DFT results

| Formula | Symmetry | Case | Method | Ionisation energy [eV] | experiment |
|---|---|---|---|---|---|
| CH3N5OZn | Pbcm | (100) surface, ending in H over O, from the bulk band edges | r2SCAN+rVV10 | 5.09 | - |
| (11-20)-oriented C12H24INaO6 surface | R-3 | terminated by half a layer of H6C2 over C, from the bulk band edges | DFT-HSE06 | 4.76 | - |
| InGaN2 | Pmc21 | (110) surface, ending in InGaN2 over InGaN2, from the bulk band edges | DFT-HSE06 | 5.77 | - |
| (1 0 1)-oriented YCuOTe surface | P4/nmm | terminated by Y over CuO, from the bulk band edges | DFT-r2SCAN | 3.24 | - |
| (01-12)-oriented Mg3N2 surface | R-3c | terminated by Mg over N, from the bulk band edges | DFT-r2SCAN | 4.38 | - |
| Co3InSnS2 | R-3m | (0001) surface, ending in In over S, from the bulk band edges | DFT-r2SCAN | 4.94 | - |
| (0 0 1)-oriented Zn3Mn3O8 surface | C2/m | terminated by half a layer of Mn over Zn, from the bulk band edges | DFT-HSE06 | 4.45 | - |
| (0 1 1)-oriented CuAlTeS surface | I212121 | terminated by S over Al, from the bulk band edges | DFT-r2SCAN | 5.59 | - |
| (3 0 1)-oriented Ag2PdF4 surface | I4/mmm | terminated by 2 F (out of AgF2) over Ag (out of AgF2) and Pd, from the bulk band edges | DFT-HSE06 | 8.02 | - |
| (1 1 0)-oriented Ba5SiO4Br6 surface | C2/c | terminated by half a layer of Br over Br and Ba, from the bulk band edges | r2SCAN+rVV10 | 6.17 | - |
| MgTa2O6 | P42/mnm | (101) surface, ending in O over half a plane of Mg and O, from the bulk band edges | DFT-r2SCAN | 6.85 | - |
| (0001)-oriented ε-GaSe surface | - | terminated by Se over Ga, from the bulk band edges | r2SCAN+rVV10 | 5.27 | GaSe (P-6m2): ionisation energy 5.4 eV (ultraviolet photoemission in ultrahigh vacuum) |
| (1 1 0)-oriented TiSn7O16 surface | Immm | terminated by 4 O over TiSn3, from the bulk band edges | DFT-r2SCAN | 8.17 | - |
| Cs2PdBi2 | Cmcm | (130) surface, ending in Cs over half a plane of Bi and Cs, from the bulk band edges | DFT-HSE06 | 2.86 | - |
| (1 1 0)-oriented Cu2HgSiTe3Se surface | Cm | terminated by half a layer of Hg over Te, Cu and Te, from the bulk band edges | DFT-HSE06 | 5.03 | - |
| (0 0 1)-oriented WO3 surface | P212121 | terminated by O over WO2, from the bulk band edges | DFT-HSE06 | 9.05 | - |
| (0 0 1)-oriented SrRuO3 surface | P21/m | terminated by O over RuO, from the bulk band edges | DFT-r2SCAN | 4.80 | - |
| (1 0 0)-oriented BaSrSnSe4 surface | Ama2 | terminated by half a layer of Ba over Se, from the bulk band edges | DFT-HSE06 | 5.12 | - |
| (1 0 1)-oriented CuGaGeTe4 surface | I-4 | terminated by Te over Ge, from the bulk band edges | DFT-HSE06 | 5.58 | - |
| (1 1 -1)-oriented CaFe2Si4O12 surface | C2 | terminated by Ca0.5O (out of CaO) over Si, from the bulk band edges | DFT-HSE06 | 8.21 | - |
| (0 0 1)-oriented Sr3Se2S surface | Immm | terminated by Se over Sr, from the bulk band edges | DFT-HSE06 | 5.37 | - |
| (1 0 0)-oriented KAgF4 surface | I4/mcm | terminated by 2 F over KAg, from the bulk band edges | DFT-r2SCAN | 8.54 | - |
| RhSbS | P213 | (210) surface, ending in S over S and 2 Rh, from the bulk band edges | DFT-HSE06 | 5.60 | - |
| (0 1 0)-oriented Cs2Cr(SO4)2·6H2O surface | P21/c | terminated by O over H, from the bulk band edges | DFT-HSE06 | 5.11 | - |
| (0 0 1)-oriented BaYAuTeSe2 surface | Cmcm | terminated by half a layer of BaAuTe over Se, from the bulk band edges | DFT-HSE06 | 5.13 | - |
| GaTaO4 | C2/m | (001) surface, ending in O over O and GaO, from the bulk band edges | DFT-HSE06 | 8.06 | - |
| (0001)-oriented CaIn2P2 surface | P63/mmc | terminated by In over P, from the bulk band edges | DFT-HSE06 | 4.45 | - |
| (0 0 1)-oriented Ag2PdF6 surface | P42/mnm | terminated by Ag over 2 F, from the bulk band edges | DFT-r2SCAN | 6.21 | - |
| (10-11)-oriented SrMgCoF6 surface | P-31c | terminated by F over F and Co, from the bulk band edges | DFT-HSE06 | 6.80 | - |
| (0 1 0)-oriented K3Os(SO2)(CN)4·H2O surface | P-1 | terminated by ONH over H, from the bulk band edges | DFT-HSE06 | 6.22 | - |
| (10-11)-oriented SrZrN2 surface | R-3m | terminated by half a layer of Sr over N, from the bulk band edges | DFT-r2SCAN | 2.25 | - |
| (1 0 -2)-oriented Ca4Ta2O9 surface | P21/c | terminated by CaO over Ca2O, from the bulk band edges | DFT-r2SCAN | 5.24 | - |